Computed values

Within r2SCAN, triclinic AgF6Rh (space group P-1) is found to have a largest site-resolved magnetic moment of 0.69 Bohr magnetons, a μ_0M_s of 0.22 T and an E(lowest non-FM order) − E(FM) of 7 meV per magnetic atom.
cubic H6K2MnRe (space group Fm-3m) was studied in r2SCAN, where its largest site-resolved magnetic moment equals 3.89 Bohr magnetons, its μ_0M_s equals 0.00 T and its E(lowest non-FM order) − E(FM) equals -58 meV per magnetic atom.
Within r²SCAN+U, orthorhombic chromium(III) oxychloride (space group Pmmn) (remark: the magnetic order is undecided) is found to have a largest site-resolved magnetic moment of 2.47 Bohr magnetons, a μ_0M_s of 0.70 T and an E(lowest non-FM order) − E(FM) of 0.1 meV per magnetic atom.
Within r2SCAN, VMnSi (space group Pnma) is found to have a largest site-resolved magnetic moment of 2.42 Bohr magnetons, a μ_0M_s of 0.62 T, an absolute spin polarisation at the Fermi level of 21 % and an E(lowest non-FM order) − E(FM) of 25 meV per magnetic atom.
Within r²SCAN+rVV10, tetragonal As4Fe2MoNa4 (space group P-42m) is found to have a largest site-resolved magnetic moment of 2.80 Bohr magnetons, a μ_0M_s of 0.00 T and an E(lowest non-FM order) − E(FM) of -85.4 meV per magnetic atom.
Within r2SCAN, monoclinic Cu3O4Ti (space group C2/m) is found to have a largest site-resolved magnetic moment of 0.62 Bohr magnetons, a μ_0M_s of 0.00 T and an E(lowest non-FM order) − E(FM) of -5 meV per magnetic atom.
Ce2Ir4Si3P (space group P4mm) was studied in PBE, where its largest site-resolved magnetic moment equals 0.42 Bohr magnetons, its μ_0M_s equals 0.06 T, its absolute spin polarisation at the Fermi level equals 32 % and its E(lowest non-FM order) − E(FM) equals 2 meV per magnetic atom.
Within r²SCAN+U, monoclinic MoO5P (space group Cc) is found to have a largest site-resolved magnetic moment of 0.43 Bohr magnetons, a μ_0M_s of 0.00 T and an E(lowest non-FM order) − E(FM) of -6 meV per magnetic atom.
Within r2SCAN, monoclinic copper tungstate (space group P2_1) is found to have a largest site-resolved magnetic moment of 0.67 Bohr magnetons, a μ_0M_s of 0.00 T and an E(lowest non-FM order) − E(FM) of -2 meV per magnetic atom. In the lab, CuWO4 (triclinic cuproscheelite, P-1) shows an ordered moment of 0.67 μB (for Cu).
hexagonal ferrous chloride (space group P-6m2) was studied in r²SCAN+rVV10, where its largest site-resolved magnetic moment equals 3.56 Bohr magnetons, its μ_0M_s equals 0.00 T and its E(lowest non-FM order) − E(FM) equals -1.3 meV per magnetic atom. When FeCl2 (hexagonal, R-3m) is measured, the ordered moment is 4.4 μB (for Fe, neutron diffraction). When FeCl2 (phase not stated) is measured, the saturation magnetisation is 0.758 T (single crystal, along c, 1.3 K, field-induced saturation of a metamagnet).
Within r2SCAN, tetragonal Co4FeGa2Mo (space group I4_1/amd) is found to have a largest site-resolved magnetic moment of 3.02 Bohr magnetons, a μ_0M_s of 0.97 T, an absolute spin polarisation at the Fermi level of 97 % and an E(lowest non-FM order) − E(FM) of 113 meV per magnetic atom.
tetragonal AlFe2IrRh (space group I4mm) was studied in r2SCAN, where its largest site-resolved magnetic moment equals 3.23 Bohr magnetons, its μ_0M_s equals 1.30 T, its absolute spin polarisation at the Fermi level equals 30 % and its E(lowest non-FM order) − E(FM) equals 30.4 meV per magnetic atom.